Computed values

WO$_{3}$ (Pm$\bar{3}$m, no. 221) / GW (G0W0@PBE) / calculated band gap: 1.00 eV [experiment: WO3 (P21/c): band gap 2.8 eV (approximate)]
HfSSe, two-dimensional crystal, parallel bilayer, S-on-S stacking / DFT-LDA / calculated band gap: 0.44 eV
MnNi$_{3}$Al$_{2}$Zn$_{2}$ (P4/mmm, no. 123), 4/4 SL / WC / calculated band gap: 0.00 eV
InAlNAs (Pmm2) / LAK / calculated band gap: 0.00 eV
PtNiSe$_{2}$, two-dimensional crystal, bilayer, one layer rotated by 180°, Se directly above Se / DFT-LDA / calculated band gap: 0.00 eV
Ni2AgCuSn4 (P2/m) / GGA-PBEsol / calculated band gap: 0.00 eV
Ti$_{2}$AgCu (P4mm, no. 99) / r2SCAN+D3(BJ) / calculated band gap: 0.00 eV
Bi$_{2}$ScFeO$_{6}$ (R3, no. 146), 1/1 SL / HSE06 hybrid DFT / calculated band gap: 3.32 eV
GdScO3 (P3m1), 1 + 1 superlattice / B3LYP+D3(BJ)-ATM (remark: doubtful: the step to a band edge, which was taken from another method's bands, may not hold here) / calculated band gap: 5.74 eV
hexagonal antiperovskite Ba$_{3}$NBi / rev-vdW-DF2 / calculated band gap: 0.75 eV
ordered Al$_{0.5}$Ga$_{0.5}$N (P3m1, no. 156), 1/1 SL / HSE06@PBE / calculated band gap: 3.99 eV
SnGe3 (Pmn21) / rVV10 / calculated band gap: 0.00 eV
WGaB (Cmcm, no. 63) / GGA-PBE / calculated band gap: 0.00 eV
Li$_{2}$SeO$_{3}$ (Cc, no. 9) / HSE06@PBE / calculated band gap: 5.01 eV
ordered Mg$_{0.5}$Zn$_{0.25}$Cd$_{0.25}$Te (P$\bar{4}$m2, no. 115), 1/1 SL / HSE06@PBE / calculated band gap: 2.30 eV
TiSe$_{2}$, two-dimensional crystal, parallel bilayer, Se-on-Se stacking / optB88-vdW / calculated band gap: 0.00 eV
VSnSe$_{2}$S$_{2}$ (P2/m, no. 10), 2/2 SL / PBE+D3(BJ) / calculated band gap: 0.00 eV
wurtzite AlP (P6$_{3}$mc, no. 186) / GW (G0W0@PBE) / calculated band gap: 2.75 eV [experiment: AlP (F-43m): band gap 2.45 eV (300 K, indirect absorption edge)]
ordered Ta$_{0.5}$Nb$_{0.5}$Se$_{0.5}$S$_{0.5}$Te (P3m1, no. 156), 2/2 SL / r2SCAN+D3(BJ) / calculated band gap: 0.00 eV
MnP (Pnma, no. 62) / GGA-PBEsol / calculated band gap: 0.00 eV [experiment: band gap 0 eV (a metal, no gap)]
KLaHf$_{2}$O$_{6}$ (Pmm2, no. 25) / HSE06 hybrid DFT / calculated band gap: 5.15 eV
cubic perovskite BaTiO$_{3}$ / HSE06 hybrid DFT / calculated band gap: 3.18 eV [experiment: band gap 3.41 eV (thermal gap from high-temperature equilibrium conductivity (above 600 C), conductivity minimum vs PO2)]
fcc Li / r2SCAN meta-GGA / calculated band gap: 0.00 eV [experiment: Li (phase not stated): band gap 0 eV (a metal, no gap)]
MoSe$_{2}$, two-dimensional crystal, bilayer, one layer rotated by 180°, Se directly above Se / GGA-PBE / calculated band gap: 1.41 eV
ScTlSe$_{2}$ (R$\bar{3}$m, no. 166) / GGA-PBE / calculated band gap: 0.62 eV
V$_{3}$Mn$_{3}$SnPb (P$\bar{6}$m2, no. 187), 1/1 SL / GGA-PBE / calculated band gap: 0.00 eV
WTe$_{2}$, two-dimensional crystal / GGA-PBEsol / calculated band gap: 1.11 eV
Sc2TaNbRu4 (P4/mmm), 1 + 1 superlattice / GGA-PBE / calculated band gap: 0.00 eV
ordered In$_{0.25}$Ga$_{0.75}$As (Pmm2, no. 25) / PBE+D4 / calculated band gap: 0.00 eV [experiment: In0.25Ga0.75As (alloy, F-43m): band gap 1.18 eV (film, strained on GaAs, optical measurement)]
ordered Ta$_{0.5}$Nb$_{0.5}$C (P$\bar{6}$m2, no. 187) / MS2 / calculated band gap: 0.00 eV
Ti$_{2}$FeNiSn$_{2}$ (P$\bar{4}$m2, no. 115), 1/1 SL / GGA-PBE / calculated band gap: 0.00 eV
ordered W$_{0.5}$Mo$_{0.5}$Se$_{2}$ (P$\bar{6}$m2, no. 187) / GW (G0W0@PBE) / calculated band gap: 1.17 eV [experiment: W0.5Mo0.5Se2 (monolayer, P63/mmc): optical gap 1.65 eV (monolayer, 12 K, photoluminescence)]